[r²SCAN] monoclinic As₆HfK₂O₁₂ (P2₁/c): computed bandgap energy = 3.73 eV
[HSE06] orthorhombic Cl₆Sn₂Sr (P2₁2₁2₁): computed bandgap energy = 4.14 eV
[HSE06] tetragonal Mg₂N₄WZn (I4̄2m): computed bandgap energy = 3.22 eV
[r²SCAN] LiPd (Cmcm): computed bandgap energy = 0.00 eV
[HSE06+D3] claudetite I (As₂O₃): computed bandgap energy = 5.04 eV [observed: band gap = 4.0 eV (monoclinic)]
[HSE06] calcite-type AlBO₃ (R3̄c): computed bandgap energy = 7.97 eV
[r²SCAN] monoclinic Na₂O₃Te (Cm): computed bandgap energy = 3.19 eV
[HSE06] Zn2In2N3F (Pmc21): computed bandgap energy = 1.22 eV
[HSE06] trigonal GaO₆SeY (P312): computed bandgap energy = 4.76 eV
[HSE06] hexagonal AuO₂Y (P6₃/mmc): computed bandgap energy = 3.64 eV
[HSE06] Cd5Sb2Br4 (I-4): computed bandgap energy = 1.57 eV
[HSE06] SbI2F (Imm2): computed bandgap energy = 2.67 eV
[HSE06] trigonal Ba₂Be₃ClN₃ (P321): computed bandgap energy = 0.82 eV
[r²SCAN] Zn6Ge3Se5S7 (P2221): computed bandgap energy = 1.90 eV
[HSE06] tetragonal AlBr₄K (I4₁/a): computed bandgap energy = 5.22 eV
[r2SCAN+rVV10] 2H-MoS2 (P63/mmc): computed bandgap energy = 1.01 eV
[DD-r2SCANH with spin-orbit coupling] α-O₃U (P3̄m1): computed bandgap energy = 2.49 eV [observed: O3U (P-3m1): band gap = 2.26 eV (film, UV-vis spectroscopy)]
[DD-r2SCANH with spin-orbit coupling] TlPbOF (Pmc21): computed bandgap energy = 3.45 eV
[HSE06+D3] tetragonal Ba₂OSe (P4/nmm): computed bandgap energy = 2.98 eV
[HSE06] LiReO4 (I41/a): computed bandgap energy = 5.08 eV
[HSE06] tetragonal BF₄Rb (I4̄2m): computed bandgap energy = 9.94 eV
[an optimally tuned hybrid with spin-orbit coupling] CaInBr3 (Cmcm): computed bandgap energy = 4.77 eV
[r2SCAN+rVV10] orthorhombic Br₂Cl₂InK₃ (Cmmm): computed bandgap energy = 3.50 eV
[HSE06] orthorhombic F₂MoO₂ (Cmcm): computed bandgap energy = 4.36 eV
[GW (G₀W₀@r2SCAN)] tetragonal Cd₇I₂Te₆ (P4̄m2), start: r²SCAN: computed bandgap energy = 2.09 eV
[HSE06] monoclinic GeLaNaSe₄ (P2₁): computed bandgap energy = 2.48 eV
[r2SCAN+rVV10] triclinic Br₃Cl₂O₄Y (P1̄): computed bandgap energy = 1.51 eV
[HSE06] WTcSb (F-43m): computed bandgap energy = 0.00 eV
[DD-r2SCANH with spin-orbit coupling] tetragonal BaC₄O₄ (I4̄m2): computed bandgap energy = 5.70 eV
[HSE06] 1T-HfS₂ (P3̄m1): computed bandgap energy = 1.85 eV [observed: band gap = 1.96 eV (n-type)]
[r²SCAN] tetragonal HRbTe (P4mm): computed bandgap energy = 1.75 eV
[r²SCAN] orthorhombic BrCsF (Pmma): computed bandgap energy = 2.76 eV